Calculated properties

compound, symmetry, theory, volume per atom [A^3/atom], expt.
HgPtS2, "I41/a, no. 88", r2SCAN+rVV10, 20.1, -
FO3Tc, "P21/c, no. 14", r2SCAN+rVV10, 15.4, "volume 13.40 Å³/atom (158 K, diffraction)"
ZnBe(SeCN)4, I-4, r2SCAN, 20.4, -
AlLiP2S6, "R3, no. 146", r2SCAN+rVV10, 19.6, -
FHOSr, "Pmn21, no. 31", r2SCAN, 14.5, -
B4Mn2Mo, "Immm, no. 71", r2SCAN, 8.5, -
BiCaLiSe3, "Cm, no. 8", r2SCAN+rVV10, 24.8, -
Al2Pd5Sc, "I4/mmm, no. 139", r2SCAN, 14.9, -
Nb2ScZn2, "I4/mmm, no. 139", r2SCAN, 17.7, -
FO5Ti2Y, "P21/m, no. 11", r2SCAN, 12.4, -
HfN, "P63/mmc, no. 194", r2SCAN, 11.8, HfN (Fm-3m): volume 11.53 Å³/atom (diffraction)
MgIn2Te, P4/mmm, r2SCAN+rVV10, 26.8, -
B6C3LaY2, "R-3m, no. 166", r2SCAN, 11.8, -
IKO3, "I-42m, no. 121", r2SCAN, 17.8, IKO3 (P1): volume 17.78 Å³/atom (diffraction)
WNiP2, P63/mmc, r2SCAN, 13.5, -
KInO2, R-3m, r2SCAN, 14.5, -